Computed values

When VNbSrNaO6 in #98 is calculated with r²SCAN, the average volume per atom is 11.8 Å3/atom.
We ran r2SCAN+rVV10 on VBiSiO6 in #1 and found that its average volume per atom is 12.7 Å3/atom.
We ran r2SCAN+rVV10 on BiCuVO5 in P21/c and found that its average volume per atom is 13.6 Å3/atom.
We ran r²SCAN on Mo3Y2N6 in #189 and found that its average volume per atom is 11.8 Å3/atom.
We ran r²SCAN on Be2SiO4 in #7 and found that its average volume per atom is 8.7 Å3/atom. In the lab, Be2SiO4 (R-3) shows a volume of 8.85 Å³/atom (diffraction).
When CoGa2TiO6 in C2/c is calculated with r2SCAN+U, the average volume per atom is 11.0 Å3/atom.
When Mn4NbP2 in #136 is calculated with r²SCAN, the average volume per atom is 12.4 Å3/atom.
We ran r²SCAN on Al5Zn2P9 in #119 and found that its average volume per atom is 20.0 Å3/atom.